Calculated properties

- zircon-type LuVO4 in I41/amd, In substituting for V, 1 in 6: SOGGA11 (remark: doubtful: the moment doesn't fit the electron count, so bands are partly filled on this k-mesh) calculated width of the largest electronic gap close to E<sub>F</sub> 2.956 eV, calculated HOMO-LUMO energy gap ΔE<sub>HL</sub> 0.000 eV [lab value: undoped LuVO4 (I41/amd): band gap = 3.76 eV (optical absorption)]